{"formula": "O7Sr2Ta2", "sg": "Cmcm", "case": "strained +3.38% in shear between [100] and [001]", "xc": "evGW0@r²SCAN", "computed bandgap energy [eV]": 5.0, "expt.": "unstrained O7Sr2Ta2 (Cmcm): band gap = 4.6 eV (powder)"}
{"formula": "LiVCoAl", "sg": "F-43m", "case": "+2.4% biaxial strain in the (001) plane, other dimensions held", "xc": "DFT-r2SCAN", "softest optical mode frequency at q = 0 (negative if unstable) [1/cm]": 213.8}
{"formula": "Ca2Ta2O7", "sg": "Fd-3m", "case": "at 2.5 GPa", "xc": "PET-OMat-S (machine-learned potential)", "atomic volume [A^3/atom]": 13, "expt.": "Ca2Ta2O7 (Fd-3m) at ambient pressure: volume = 12.67 Å³/atom (diffraction)"}
{"formula": "BiCuIn", "sg": "P6_3mc", "xc": "DFT-HSE06", "atomic volume [A^3/atom]": 24}
{"formula": "Pd2Si", "sg": "P4/nmm", "xc": "DFT-PBEsol", "density of electronic states g(E) within roughly 0.2 eV on either side of the Fermi level [states/eV per atom]": 0.136, "Hill shear modulus [GPa]": 59.56, "modulus of elasticity (Hill average) [GPa]": 161.8, "Drude plasma energy ħω_p averaged over directions [eV]": 3.423, "Drude plasma frequency for light polarized in the basal plane [eV]": 3.522, "c-axis Drude plasma frequency [eV]": 3.218, "expt.": "Pd2Si (P-62m): plasma energy = 2.8 eV (Drude fit to optical constants)"}
{"formula": "Al2AsGaP2", "sg": "I-4m2", "xc": "PBEsol+D3(BJ)", "formation energy per atom [eV/atom]": -0.4}
{"formula": "InBPAs", "sg": "Pmm2", "xc": "DFT-HSE06", "computed bandgap energy [eV]": 0.0}
{"formula": "stannite-type Ag2S4SnZn", "xc": "vdW-DF-C09", "formation energy per atom [eV/atom]": -0.5}
{"formula": "Co3RuSc2", "sg": "R-3m", "xc": "PBEsol+DMFT", "largest persistent d-electron local moment in the paramagnet [μB]": 0.399, "largest unscreened (instantaneous) d-shell local moment [μB]": 1.519, "quasiparticle mass renormalization": 1.569}
{"formula": "trigonal BaSi2", "xc": "DFT-PBEsol", "density of electronic states g(E) within roughly 0.2 eV on either side of the Fermi level [states/eV per atom]": 0.377, "average vF [10⁵ m/s]": 5.742, "Drude plasma energy ħω_p averaged over directions [eV]": 4.105, "Drude plasma frequency for light polarized in the basal plane [eV]": 4.392, "c-axis Drude plasma frequency [eV]": 3.460, "(ρλ)_avg over directions [10⁻¹⁶ Ω m²]": 20.31}
{"formula": "Al4Ir", "sg": "R-3m", "xc": "optPBE-vdW", "atomic volume [A^3/atom]": 16}
{"formula": "Hf2CuGa", "sg": "Fm-3m", "xc": "DFT (LDA)", "atomic volume [A^3/atom]": 17}
{"formula": "cubic AlH6K2Li", "xc": "AFQMC", "cohesive energy per atom [eV/atom]": 2.474}
{"formula": "BF2", "sg": "P2_1/c", "case": "at a pressure of 4 GPa", "xc": "PET-OMAD-S+D3(BJ) (machine-learned potential)", "softest optical mode frequency at q = 0 (negative if unstable) [1/cm]": 89.50}
{"formula": "MoSSe3V", "sg": "P3m1", "case": "at the lattice parameters of NbMoSSe3", "xc": "PBEsol+SOC", "density of electronic states g(E) within roughly 0.2 eV on either side of the Fermi level [states/eV per atom]": 0.235, "largest single-site spin moment (m_max) [μB]": 0.879, "largest single-atom μ_orb (magnitude) [μB]": 0.000}
{"formula": "BaPdSiGe2", "sg": "I4mm", "case": "+3% biaxial strain in the (100) plane, other dimensions held", "xc": "MACE-MPA-0 (machine-learned potential)", "softest optical mode frequency at q = 0 (negative if unstable) [1/cm]": 80.85}
{"formula": "CdSe", "sg": "P4_2/mnm", "case": "strained +1.2% in shear between [110] and [001]", "xc": "DFT-PBEsol", "remark": "without LO-TO splitting", "ω_max(Γ) [1/cm]": 196}
{"formula": "BaClI3Sr", "sg": "R3m", "xc": "DFT-r2SCAN", "remark": "doubtful: the cell and its end members may not have kept one structure", "BaSrCl4–BaSrI4 mixing energy (R-3m endmembers as reference) [meV per atom]": 54.00}
{"formula": "Cd2Ga2O5", "sg": "R3m", "xc": "DFT-r2SCAN", "CBM effective mass [mₑ]": 0.16}
{"formula": "KNa2Sb", "sg": "Fm-3m", "case": "+0.8% (001) biaxial strain", "xc": "PET-MAD-S 1.6 (machine-learned potential)", "average κL at 300 K [W/(m K)]": 1.357, "phonon thermal conductivity κph in the plane normal to c at 300 K [W/(m K)]": 1.349, "lattice thermal conductivity in the c direction at 300 K [W/(m K)]": 1.372, "mean κ_lat of the monoisotopic crystal at T = 300 K [W/(m K)]": 1.359}
{"formula": "Nb2W3Zr", "sg": "P4/mmm", "xc": "SCAN+rVV10", "atomic volume [A^3/atom]": 17}
{"formula": "AlAs5Ga2In2", "sg": "R3m", "xc": "DFT-HSE06", "computed bandgap energy [eV]": 0.7}
{"formula": "MgSnSe2", "sg": "R-3m", "xc": "mTASK", "computed Eg^dir [eV]": 1.673}
{"formula": "rhombohedral MoS2", "xc": "GFN1-xTB (tight binding)", "remark": "doubtful: it relaxed to a cell whose proportions differ from the given one's by over 8%", "softest optical mode frequency at q = 0 (negative if unstable) [1/cm]": 239.9}
{"formula": "AgAuLi2S2", "sg": "C2/m", "xc": "DFT-HSE06", "computed bandgap energy [eV]": 2.3}
{"formula": "Mn2Ni9Sn", "sg": "P-3m1", "xc": "MN15-L", "magnetic moment per atom [μ_B/atom]": 1.0}
{"formula": "Ni2Ta", "sg": "Fd-3m", "xc": "DFT-HSE06", "atomic volume [A^3/atom]": 13, "expt.": "Ni2Ta (I4/mmm): volume = 13.23 Å³/atom (diffraction)"}
{"formula": "AlB2N3", "sg": "Imm2", "case": "at a pressure of 8 GPa", "xc": "DFT-HSE06", "computed Eg^dir [eV]": 4.788}
{"formula": "Au2Ga2SeTe3", "sg": "C2", "case": "-3.6% (001) biaxial strain", "xc": "DFT-r2SCAN", "computed bandgap energy [eV]": 0.0}
{"formula": "AlCsSe3", "sg": "Cc", "case": "+0.8% (001) biaxial strain", "xc": "B3LYP", "computed Eg^dir [eV]": 3.177}
{"formula": "HfOS", "sg": "P4/nmm", "xc": "PBEsol on HSE06 bands + spin-orbit coupling", "isotropically averaged electron mobility μe at 300 K [cm2/V·s]": 192.5, "electron mobility (⊥ c, 300 K) [cm2/V·s]": 217.8, "c-axis component of the electron mobility tensor at 300 K [cm2/V·s]": 141.9, "hole mobility μh at 300 K (averaged over directions) [cm2/V·s]": 110.3, "300 K ab-plane hole mobility μh [cm2/V·s]": 132.3, "c-axis hole mobility at 300 K [cm2/V·s]": 66.26}
{"formula": "HITeTi", "sg": "R3m", "xc": "PET-OMat-S+D3(BJ) (machine-learned potential)", "bulk modulus K [GPa]": 43}